DFT-r2SCAN run on tetragonal NaInW2O8 in I-4, no. 82 finished: volume = 12.0 Å^3/atom [experimental value: NaInW2O8 (P2/c): volume 12.27 Å³/atom (diffraction)]
CHGNet 0.3.0 (machine-learned potential) run on tetragonal ordered HgS0.5Se0.5 in P-4m2, no. 115 finished: volume = 28.7 Å^3/atom